Calculations on Os₄Te₃Se₂S₃ in R3, no. 146 with r²SCAN+rVV10 yield a volume per atom of 18 Å³/atom.
With r²SCAN+D4, we obtain for Bi₆PoTe₂ in P-3m1, no. 164 a volume per atom of 35 Å³/atom.
With r²SCAN, we obtain for CuAu-ordered copper indium ditelluride in P-4m2, no. 115 a volume per atom of 30 Å³/atom. Experiment gives CuInTe2 (I-42d) a volume of 29.33 Å³/atom (diffraction).
Calculations on Ca₂LiSbO in P4/mmm, no. 123 with r²SCAN+rVV10 yield a volume per atom of 20 Å³/atom.
Calculations on GaBe₂LiSe₄ in Pmn2₁, no. 31 with r²SCAN+rVV10 yield a volume per atom of 20 Å³/atom.
Calculations on BiY₂O₂ in I4/mmm, no. 139 with r²SCAN+rVV10 yield a volume per atom of 20 Å³/atom.
With r²SCAN0, we obtain for Hg₁₁Ca₉O₂₀ in P-1, no. 2 a volume per atom of 22 Å³/atom.
Calculations on D023 hafnium trialuminide with r²SCAN yield a volume per atom of 17 Å³/atom.
Calculations on Ni₂BaGe₂ in I4/mmm, no. 139 with r²SCAN yield a volume per atom of 20 Å³/atom.
Calculations on CuZnVO4 in Imma with r²SCAN+U yield a volume per atom of 11 Å³/atom.
Calculations on Os₃Mn in P6₃/mmc, no. 194 with r²SCAN yield a volume per atom of 14 Å³/atom.
Calculations on Cd₂SeS in I-42d, no. 122 with HSE yield a volume per atom of 27 Å³/atom.